Ga2 K1 Ni4 (I4/mcm, no. 140) was studied in PBE, where its a-axis lattice constant equals 7.668 Å and its unit-cell parameter c equals 7.329 Å.

Cl1 F1 K2 (P4/mmm, no. 123) was studied in r²SCANh, where its computed direct band gap equals 6.544 eV.

Within HSE06@PBE, Ge1 O8 Si1 Zn4 (I-4, no. 82) is found to have a computed band gap E_g of 4.28 eV.

S1 Se1 Sn1 (P63mc, no. 186) (ε_biax = +1.5% in the (0001) plane, all other strains zero) was studied in PBE, where its computed direct band gap equals 0.941 eV.

Within PBEsol, rock-salt zinc monoxide ((001) plane strained biaxially by -0.8%) is found to have an E_strain of 1.014 meV per atom and a mean biaxial stress (tension positive) of -1.958 GPa.

Within PBEsol, Al8 Co1 Ir2 Ni1 (C222, no. 21) is found to have a ΔE_f of -0.52 eV per atom.

Within PBEsol, Co2 Ni3 Si10 (Immm, no. 71) ((001) plane strained biaxially by +2%) is found to have an a-axis lattice constant of 3.852 Å, a b-axis length of 5.443 Å, a unit-cell parameter c of 18.62 Å, a mass per unit volume of 4.889 g/cc, a mean nearest-neighbour (NN) spacing of 2.298 Å and a shortest center-to-vertex distance in the Ni coordination polyhedron of 2.309 Å.

Within HSE06@PBE, a sheet of Ga2TeSe (+2% uniaxial strain in its plane, at right angles to a shortest lattice vector, other dimensions held) (remark: doubtful) is found to have an ionization potential of 5.95 eV.

Cl1 I1 In2 (Amm2, no. 38) was studied in r²SCAN+rVV10, where its hole effective mass (harmonic mean over directions) equals 0.300 m_e.

Within PBE, Pb2AsTaS6 (C2/m) is found to have a cell volume per atom of 23.1 Å³/atom.

Pt1 Rh1 (R-3m, no. 166) ((0001) plane strained biaxially by -1.6%) was studied in PBE, where its cell volume per atom equals 14.6 Å³/atom.

Al1 In3 O6 (R3, no. 146) ((0001) plane strained biaxially by +1.6%) was studied in PBEsol, where its computed band gap E_g equals 1.54 eV.

Within r2SCAN, La1 Si4 Zr3 (Pm, no. 6) ((001) plane strained biaxially by -1.5%) is found to have a longest Si bond length in the first coordination shell of 3.215 Å and an ε_⊥ (normal to the (001) plane) of 1.467 %.

O2 Se1 Sr3 (I4/mmm, no. 139) was studied in HSE06@PBE, where its computed band gap E_g equals 3.36 eV.

Mn1 Mo1 P3 Ta1 (R3, no. 146) was studied in SevenNet-0 (machine-learned potential), where its B_0 equals 162 GPa.

FePd (C2/m) was studied in PBE, where its cell volume per atom equals 13.9 Å³/atom.

Within r2SCAN, Ge4 Hf2 Nb1 Ta1 (Pmmm, no. 47) is found to have a cell volume per atom of 17.7 Å³/atom.

Cd5S4Se (Cm) (+3% biaxial strain in the (010) plane, other dimensions held) was studied in PBE0@PBE, where its computed band gap E_g equals 2.19 eV.

Within TPSS, Ge2 Hf3 (P4/mbm, no. 127) is found to have a N(E) within ~0.2 eV of E_F of 0.679 states/eV per atom.

Within PBEsol, Ba1 Ca1 O6 Ti2 (P4/mmm, no. 123) (P4/mmm ordering, 33% unlike pairs) is found to have a cell volume per atom of 11.9 Å³/atom.

Within GW (G0W0 from PBE), disodium selenide (P63/mmc, no. 194) (fixed Na2S cell) is found to have a computed band gap E_g of 2.85 eV.

Within PBEsol+D3(BJ), anti-La2O3-type Mg3Sb2 is found to have a cell volume per atom of 24.5 Å³/atom. As measured, it has a volume of 26.18 Å³/atom (diffraction).

AlB2-type molybdenum diboride (strained +2.25% in shear between [0001] and [11-20]) was studied in MACE-MPA-0 (machine-learned potential), where its E_strain equals 1.509 meV per atom and its shear stress τ equals 2.482 GPa.

Al1 B3 N4 (Pm, no. 6) (strained +3.6% in shear between [100] and [010]) was studied in PBEsol (remark: doubtful), where its hole effective mass (harmonic mean over directions) equals 0.943 m_e.